Cd3ZnS2Te2 (R3m, No. 160) by DFT (PBEsol) (remark: doubtful: the gap is so narrow that the bands may be crossed or inverted) => theoretical energy band gap 0.06 eV
Mg2Zn2SeTe3 (P-4m2, No. 115), at the lattice parameters of Cd2Zn2SeTe3 by PBE0 => theoretical energy band gap 3.07 eV
BaGa2Te4 (P4/nbm, No. 125), at the lattice parameters of BaIn2Te4 by r2SCAN50 => theoretical energy band gap 3.45 eV
Sc7GaN8 (Cmmm), on the lattice of Sc7InN8 by DSH => theoretical energy band gap 1.60 eV
ZnSnO3 (R-3), on the lattice of ZnTiO3 by HSE06 hybrid DFT => theoretical energy band gap 3.91 eV [experimental value: unstrained ZnSnO3 (R-3): optical gap 3.7 eV (at an unstated temperature, by optical absorption)]
Ag5AuIn2 (I4/mmm, No. 139) by HSE06 hybrid DFT => theoretical energy band gap 0.00 eV
BeZnSe2 (I-42d, No. 122) by GW (G0W0 from HSE06) => theoretical energy band gap 4.18 eV
LaCu3Al2 (P6/mmm, No. 191) by r2SCAN meta-GGA => theoretical energy band gap 0.00 eV
Sn2Pb3Se2Te3 (R3m, No. 160), -2.4% strain along [1-100], no Poisson relaxation by HSE06 hybrid DFT => theoretical energy band gap 0.28 eV
BCl (P4_2/nmc, No. 137), 0.5 GPa by HSE06+D3 => theoretical energy band gap 4.19 eV
Pd5Ag3 (Cmmm, No. 65), -0.8% [010] uniaxial strain by DFT (PBEsol) => theoretical energy band gap 0.00 eV
GaAl2PAs2 (I-4m2, No. 119), (001) in-plane biaxial strain of +1.2% by DD-RSH-CAM => theoretical energy band gap 2.02 eV
chalcopyrite CuBSe2, (001) in-plane biaxial strain of +1% by DFT (PBEsol) => theoretical energy band gap 1.27 eV
CdHgSTe (Pmm2, No. 25) by MS0 (remark: doubtful: the gap is so narrow that the bands may be crossed or inverted) => theoretical energy band gap 0.06 eV
Y2HfO5 (C2/c, No. 15) by PBE0+SOC => theoretical energy band gap 6.99 eV
Mo4STe7 (P3m1, No. 156), -3% [0001] uniaxial strain by DFT-LDA => theoretical energy band gap 0.00 eV